Computed values

1. BaSc4Ru2Pb (Cmcm): r2SCAN+rVV10 average volume per atom 23.7 Å³/atom
2. Al<sub>5</sub>GeP<sub>4</sub> (#160), (11-26) surface plane: DFT-PBEsol specific surface energy 0.97 J m⁻²
3. Sn<sub>3</sub>PdPb<sub>2</sub>O<sub>12</sub> (#65): r2SCAN+rVV10 total magnetic moment per atom 0.00 μB/atom
4. CsTe<sub>2</sub>O<sub>6</sub> (#166): DFT-r2SCAN average volume per atom 15.8 Å³/atom; vs expt.: volume 15.51 Å³/atom (110 K, diffraction)
5. NiLu<sub>2</sub>Si<sub>6</sub> (#12): DFT-r2SCAN ΔE<sub>f</sub> -0.56 eV/atom
6. Mg<sub>2</sub>Cu<sub>6</sub>Na<sub>4</sub>As<sub>4</sub>SeS<sub>12</sub> (#121), (101) surface plane: DFT-r2SCAN (remark: may be polar) specific surface energy 0.38 J m⁻²
7. Ni<sub>6</sub>CoGe (#225): DFT-r2SCAN B<sub>0</sub> 214 GPa
8. Tl<sub>2</sub>SiO<sub>5</sub> (#15), (10-1) surface plane: DFT-r2SCAN valence band maximum below the vacuum level 7.25 eV
9. Cu<sub>26</sub>NiGe<sub>3</sub> (#6): DFT-PBEsol ΔE<sub>f</sub> 0.00 eV/atom
10. Ir<sub>2</sub>RhMgO<sub>8</sub> (#71): DFT-r2SCAN total magnetic moment per atom 0.00 μB/atom
11. CsCu3O2 (P-3m1): DFT-r2SCAN total magnetic moment per atom 0.00 μB/atom
12. In<sub>4</sub>Au<sub>11</sub>AgPd<sub>20</sub>Ti<sub>4</sub> (#10): DFT-r2SCAN B<sub>0</sub> 165 GPa
13. Mo<sub>3</sub>S<sub>3</sub>I (#148): DFT-r2SCAN average volume per atom 20.9 Å³/atom
14. Sn<sub>4</sub>PdCa<sub>23</sub>O<sub>32</sub> (#65): r2SCANh average volume per atom 14.2 Å³/atom
15. Zn<sub>2</sub>Pd<sub>2</sub>Mg (#164), (01-11) surface plane: DFT-r2SCAN (remark: on (01−11), next to Pd) ΔE‡_diss from H<sub>2</sub>(g) (r²SCAN) 0.46 eV, r2SCAN saddle-point energy for H<sub>2</sub> dissociation 0.46 eV
16. Hf<sub>2</sub>Zr<sub>2</sub>C<sub>3</sub>Bi<sub>2</sub> (#164): DFT-r2SCAN average volume per atom 18.4 Å³/atom
17. HgAs2O6 (P-31m): r2SCAN+D4 average volume per atom 11.4 Å³/atom; vs expt.: volume 11.28 Å³/atom (293 K, diffraction)
18. KSn30TcSe32 (P1): r2SCAN+rVV10 ΔE<sub>f</sub> -0.47 eV/atom
19. TiAlRbO<sub>4</sub> (#173): r2SCAN+rVV10 depth of the electron polaron state below the conduction band minimum 2.08 eV, E<sub>ST</sub> (electron) 0.88 eV, depth of the small electron polaron state localised on titanium 2.08 eV
20. Y2ScTiGe2 (Pccm): DFT-r2SCAN ΔE<sub>f</sub> -0.81 eV/atom
21. Cd<sub>2</sub>Pb<sub>3</sub>S<sub>3</sub>F<sub>4</sub> (#5), (102) surface plane: DFT-r2SCAN valence band maximum below the vacuum level 5.66 eV
22. 4H-Si (#194): DFT-r2SCAN ΔE<sub>f</sub> 0.00 eV/atom
23. PbCaS<sub>2</sub> (#65): DFT-HSE06 theoretical E<sub>g</sub>^dir 2.82 eV
24. GdI<sub>2</sub> (#164): r2SCAN+rVV10 density 6.15 g/cm³, energy relative to competing phases 93 meV/atom, E<sub>coh</sub> per atom 3.81 eV/atom, DOS at E<sub>F</sub> 0.65 per eV per atom